crystal; symmetry; functional; result; experiment
sodium metaborate dihydrate (NaH4BO4); I4_1/a, No. 88; r2SCAN+rVV10; volume 7.7 Å³/atom; NaH4BO4 (P21/c): volume 8.88 Å³/atom (diffraction)
Br4Tl2Zn; Fd-3m, No. 227; r2SCAN+rVV10; volume 34.3 Å³/atom; -
AgBr2Cs; Cmcm, No. 63; DFT-HSE06; computed least direct gap 3.79 eV; -
NiF3; C2/c; r2SCAN+U; "largest atomic moment 1.03 μB; magnetisation 0.27 T; lead of parallel spins over the best other order 17 meV per magnetic atom"; -